First-principles data

Compound; Space group; System; Functional; Calculated band gap [eV]; measured
hexagonal cadmium telluride; P63mc; +0.5% [1-100] uniaxial strain; r2SCAN0; 2.60; CdTe (P63mc): band gap 1.47 eV (film, UV-Vis absorption)
Zn2SeTe; P3m1; -1.2% uniaxial strain along [0001]; HSE06@PBE; 1.38; unstrained ZnSe0.5Te0.5 (alloy, F-43m): band gap 2.12 eV
AsI2Sr2Tl; P-6m2; +0.75% (0001) biaxial strain; HSE06; 0.77; -
germanium nitride; P31c; -; PBE+D3; 2.24; -
copper indium telluride; P3m1; -; HSE06+D3(BJ); 0.00; CuInTe2 (I-42d): band gap 0.95 eV
ordered In0.75Ga0.25Se0.75S0.25; P3m1; -; LDA; 0.41; -
cubic perovskite barium stannate; -; -1% [001] uniaxial strain; GLLB-SC; 2.43; unstrained BaSnO3 (perovskite, Pm-3m): band gap 3.1 eV
MgZn2O3; Cc; -; HSE06@PBE; 3.30; MgZn2O3 (alloy, P63mc): band gap 3.99 eV (film, optical transmission)
CrMo3O12; Pm; -; HSE06; 2.26; -
FLi2MnO2; Cc; -; HSEsol; 1.96; -
NbNi6V; C2/m; -; vdW-DF-C09; 0.00; -
ordered GeS0.5Se0.5; R-3m; -; rev-vdW-DF2; 0.00; GeS0.5Se0.5 (alloy, Pnma): band gap 1.38 eV (polarised absorption and photoreflectance)
CdNbO7VZn; P1; -2% (001) biaxial strain; PBEsol0; 5.16; -
GaGe2Sb3Se8; C222; -; PBE; 0.00; -
AlGa5N5P; P3m1; +1.5% (0001) biaxial strain; PBE; 0.00; -
CoGaHf; P-62m; -4.5% equibiaxial strain in (10-10), other strain components zero; optB88-vdW; 0.00; -